Simulation summary

Calculations on the Zn_{Cd}⁰ defect (next to 3 Se and 1 Te) in Cd2Zn3SeTe4 in Cm, monoclinic (periodic cell with 30 atoms) with r2SCAN+rVV10 yield a calculated largest spacing between adjacent energy levels near the Fermi level of 0.936 eV and a calculated gap between the highest occupied and lowest unoccupied levels of 0.936 eV.

Calculations on GeSi5C2 in R3m, rhombohedral with PET-OMat-S (machine-learned potential) yield a V/N of 15.1 Å3/atom.

Calculations on Al6As2PSb3 in Cm with PET-OMat-S (machine-learned potential) yield an E_f of -0.29 eV/atom.

With PET-OMat-S (machine-learned potential), we obtain for the V_{In}⁰ defect in In2GaAlAs4 in P-42m, tetragonal (32-atom supercell, elemental reference states) a formation energy of 2.98 eV.

With DFT-PBE, we obtain for TaNbW2 (001) in C2/c, monoclinic (film thickness 6.9 Å) a work function Φ of 4.68 eV.

With DFT-PBEsol, we obtain for the Mn_{Mo} defect in γ-molybdenum monocarbide in P-6m2, hexagonal (sublattice concentration 1/18) an energy of substitution of 0.91 eV.

With DFT-PBEsol, we obtain for Al3In3Ga2P2As6 in Pm, monoclinic a hole conductivity effective mass (directional harmonic mean) of 0.144 mₑ and a formation energy referenced to the Pm phases of In3GaPAs3 and Al3GaPAs3 of 7.538 meV per atom.

With HSE06@PBE, we obtain for a 2D sheet of BiSbSeTe2 in C2/m, monoclinic (layer count 2) a CBM depth below vacuum of 4.28 eV.

Calculations on delta-zirconium dihydride in Fm-3m, cubic with WC yield a density of states within about 0.4 eV of the Fermi energy of 0.389 states/eV per atom.

With DFT-PBE, we obtain for the Sn_{Bi} defect in rhombohedral bismuth ferrite in R3c, rhombohedral (sublattice concentration 1/6) (remark: doubtful) a total magnetic moment per cell of 0.072 μ_B and a largest single-site spin moment (m_max) of 3.609 μ_B.

With DFT-PBEsol, we obtain for In3Ga3AsP5 in Cm, monoclinic a V/N of 23.1 Å3/atom.

Calculations on CuGaSSe (010) in Cc, monoclinic (film thickness 3.8 Å) with SevenNet-l3i5 (machine-learned potential) yield a surface energy σ of 0.29 J/m^2.

With DFT-PBEsol, we obtain for Li2Fe2PAs in P4mm, tetragonal a unit cell dimension a of 3.702 Å and a c-axis length of 5.986 Å.

With r2SCAN+D3(BJ), we obtain for InAlAsBi in R3m, rhombohedral a V/N of 29.8 Å3/atom.

With DFT-PBEsol, we obtain for Ti2CSi in Pmc21, orthorhombic an E_f of -0.57 eV/atom.

With BLYP, we obtain for Ta2NbCN2 (010) in Amm2, orthorhombic (film thickness 18.2 Å) (remark: doubtful: it includes the strain energy of another functional's geometry) a surface energy σ of 2.84 J/m^2.

With TPSS, we obtain for the Si_{Ge}⁰ defect in SnSi3Ge4 in P-43m, cubic (32-atom supercell, elemental reference states) (remark: doubtful: it includes the strain energy of another functional's geometry) a formation energy of 0.00 eV.

With vdW-DF-cx, we obtain for TiPdSi2 (010) in P21/m, monoclinic (film thickness 5.3 Å) a work function Φ of 4.40 eV.

With DFT-r2SCAN, we obtain for corundum-type titanium(III) oxide (0001) in R-3c, rhombohedral (film thickness 4.7 Å) a work function Φ of 3.06 eV. Experimentally, Ti2O3 (R-3c) has a work function of 3.9 eV (single crystal, (10-12) face, UHV cleaved).

Calculations on the V_{Al}⁰ defect (site 2 of 2) in InGa3Al2N6 in Cm, monoclinic (36-atom supercell, elemental reference states) with PBE+D3 (remark: doubtful: it includes the strain energy of another functional's geometry) yield a formation energy of 9.19 eV.

Calculations on Y3Au2 in P4/mbm, tetragonal with DFT-PBEsol yield a unit cell dimension a of 8.055 Å, a c-axis length of 3.753 Å, a theoretical density of 9.011 g/cm³, an avg. NN distance r_NN of 3.027 Å and a minimum interatomic distance of 2.998 Å. Experimentally, it has a = 8.059, c = 3.907 Å (293 K, diffraction).

Calculations on PdNiIn3 (11-20) in P3m1, trigonal (film thickness 4.4 Å) with DFT-PBEsol yield a work function Φ of 4.41 eV.

Calculations on Fe3Co2Pd (100) in Cmmm, orthorhombic (film thickness 6.0 Å) with DFT-PBE yield a density of states within about 0.2 eV of the Fermi energy of 0.846 states/eV per atom, a degree of spin polarisation around E_F of -73.48 % and a largest single-site spin moment (m_max) of 3.059 μ_B.

Calculations on a sheet of MoReS4 in Pmmn (2 layers) with PBE+D3(BJ) yield a work function Φ of 4.37 eV.

With DFT-PBE, we obtain for the Ta_{Zr} defect (site 3 of 4) in HfZrN2 in P3m1, trigonal (dopant: Ta, 25%) a unit cell dimension a of 3.142 Å, a c-axis length of 21.93 Å, an average of the 6 shortest interatomic distances from the doping site of 2.239 Å and a relative change in mean atomic volume of -1.642 %.

With MACE-MPA-0 (machine-learned potential), we obtain for Sn3SiGe2O12 in P2, monoclinic an E_f of -1.83 eV/atom.

Calculations on the Bi_{Te} defect (site 1 of 2) in a sheet of GeSb2Se2Te2 (sublattice concentration 1/8) with rVV10 (remark: doubtful) yield a work function Φ of 5.78 eV.

Calculations on Hf2ZrTiO8 in I-4, tetragonal with DFT-PBEsol yield a unit cell dimension a of 4.999 Å and a c-axis length of 10.32 Å.

Calculations on Pb3Sn2Se2S3 in C2/m, monoclinic with DFT-r2SCAN yield a formation energy referenced to the C2/m phases of Pb3Sn2S5 and Pb3Sn2Se5 of 5.822 meV per atom.

Calculations on a 2D sheet of 3R graphite (carbon) (layer count 3) with DFT-HSE06 (remark: doubtful) yield a work function Φ of 4.34 eV. In experiments on C (P63/mmc), the work function is 4.8 eV (film, 7 layers, Kelvin probe force microscopy in ultra-high vacuum).

With Stillinger-Weber (force field), we obtain for Cd4Hg4TeS3Se4 in R3m an elastic modulus C44 of 23.35 GPa, a maximum phonon frequency at Γ (simulation cell) of 349.0 cm⁻¹ and a formation energy referenced to the R3m phases of CdHgSSe and CdHgTeSe of 7.818 meV per atom.

With HSE06@PBE, we obtain for CdBiS2Cl (001) in Pnma, orthorhombic (film thickness 18.8 Å) a calculated energy gap of 1.86 eV.